Simulation summary

1. Rb-Bi compound RbBi₂ [Fd3̄m]: revPBE longitudinal speed of sound 2.27 km/s, transverse speed of sound 1.09 km/s, Debye temperature 107 K; vs experimental value: Debye temperature = 127 K (single crystal, calorimetric, low-temperature specific heat)
2. NaBrO3 [P213]: r²SCAN energy of formation -0.62 eV/atom; vs experimental value: formation enthalpy = -334.1 kJ/mol, or -0.6925 eV/atom (298.15 K, National Bureau of Standards evaluation of thermochemical measurements)
3. SrCu2O2 [I41/amd]: SCAN volume 14.4 Å³/atom
4. olivine-type LiNiO₄P: B3LYP (remark: in its own antiferromagnetic order) net moment 0.00 μB/atom